HSE06+D3(BJ) gives TaTe2 (space group #42) a volume of 24.8 A^3/atom. Experimentally, TaTe2 (C2/m) has a volume of 26.32 Å³/atom (diffraction).

r2SCAN predicts that PbTe (space group #63) has a G_VRH of 21.60 GPa, an aggregate Young's modulus Y (VRH) of 55.19 GPa, a total energy with respect to the NiAs structure type of 1.10 meV atom⁻¹, a Poisson's ratio (Voigt–Reuss–Hill average) of 0.278, an aggregate compressional wave velocity V_P of 2.992 km s⁻¹ and a polycrystalline shear wave velocity of 1.660 km s⁻¹. When PbTe (Fm-3m) is measured, the Young's modulus is 54.1 GPa (300 K, ultrasonic pulse-echo) and the transverse speed of sound is 1610 m/s, or 1.61 km/s (300 K, ultrasonic pulse-echo). When PbTe (rock salt, Fm-3m) is measured, the shear modulus is 21.1 GPa (ultrasonic sound velocity) and the Poisson's ratio is 0.28 (ultrasonic sound velocity). When PbTe (rock-salt, Fm-3m) is measured, the longitudinal speed of sound is 2910 m/s (ultrasonic).

PBEsol gives Ba4Hg2AsP3 (space group #1) (P1 ordering, 38% unlike pairs) (remark: doubtful: it relaxed to a cell whose proportions differ from the given one's by over 8%) an E_rel (reference: Cm ordering, 44% unlike pairs) of 3.990 meV atom⁻¹.

r2SCAN gives CaGe2P2 (space group #166) a calculated bandgap of 0.00 eV.